{"compound": "La2OsSiAs", "space_group": "C2/m", "method": "DFT-r2SCAN", "volume [Å³/atom]": 23.5}
{"compound": "Na2BaCaAs2", "space_group": "P4/nmm", "method": "r²SCAN+rVV10", "volume [Å³/atom]": 27.2}
{"compound": "MgIr3B4", "space_group": "P63/m, no. 176", "method": "DFT-r2SCAN", "volume [Å³/atom]": 10.6}
{"compound": "NbGa2", "space_group": "Cmcm, no. 63", "method": "DFT-r2SCAN", "volume [Å³/atom]": 16.2}
{"compound": "PrPt3P", "space_group": "P4/nmm, no. 129", "method": "DFT-r2SCAN", "volume [Å³/atom]": 18.2}
{"compound": "Na2Ba2UO2S4", "space_group": "P-1, no. 2", "method": "DFT-r2SCAN", "volume [Å³/atom]": 23.4, "experiment": "volume = 22.92 Å³/atom (100 K, diffraction)"}
{"compound": "Nb2Mo2O11", "space_group": "C2/m", "method": "r²SCAN+rVV10", "volume [Å³/atom]": 13.1}
{"compound": "ZnO", "space_group": "P42/mnm", "method": "DFT-HSE06", "volume [Å³/atom]": 12.5, "experiment": "ZnO (P63mc): volume = 11.90 Å³/atom (293 K, diffraction)"}
{"compound": "AlTaN2", "space_group": "P63/mmc, no. 194", "method": "DFT-r2SCAN", "volume [Å³/atom]": 9.4}
{"compound": "Ni3Sn-type lanthanum trialuminide", "method": "DFT-r2SCAN", "volume [Å³/atom]": 22.4}
{"compound": "ThNH", "space_group": "Pnma", "method": "r²SCAN+rVV10", "volume [Å³/atom]": 14.9}
{"compound": "SrLaNi2O6", "space_group": "R32, no. 155", "method": "r²SCAN+U", "volume [Å³/atom]": 11.2}
{"compound": "SrAuSn3", "space_group": "I4mm, no. 107", "method": "DFT-PBE", "volume [Å³/atom]": 28.7}
{"compound": "Ce4B3C4", "space_group": "P2/m, no. 10", "method": "r²SCAN+rVV10", "volume [Å³/atom]": 14.3}
{"compound": "tristrontium silicate", "space_group": "I4/mcm, no. 140", "method": "DFT-r2SCAN", "volume [Å³/atom]": 14.2, "experiment": "Sr3SiO5 (P4/ncc): volume = 14.45 Å³/atom (diffraction)"}
{"compound": "α-cadmium sulfate", "method": "DFT-r2SCAN", "volume [Å³/atom]": 12.2, "experiment": "volume = 12.12 Å³/atom (diffraction)"}